1. orthorhombic Cr1 Mo2 Pd6 Zn3 [Cmmm, #65]: PBEsol (remark: not the ground state) volume per atom 14 Å^3/atom
2. Mg2Y2AgAu3 [I4mm]: LDA volume per atom 19 Å^3/atom
3. rhombohedral Cs3 F4 Tl1 [R3m, #160], -1% (0001) biaxial strain: r2SCAN volume per atom 26 Å^3/atom
4. trigonal C2 Ge1 Zr1 [P3m1, #156]: SCAN+rVV10 volume per atom 14 Å^3/atom
5. TaW2Ru [Pm]: r²SCAN+SOC volume per atom 16 Å^3/atom
6. orthorhombic plumbous chloride: LDA volume per atom 24 Å^3/atom; vs measured: volume 25.91 Å³/atom (diffraction)
7. trigonal Al2 B1 P3 [P3m1, #156]: vdW-DF-cx volume per atom 18 Å^3/atom
8. Ga2Al3P3As2 [Imm2], at 1 GPa: PBEsol volume per atom 21 Å^3/atom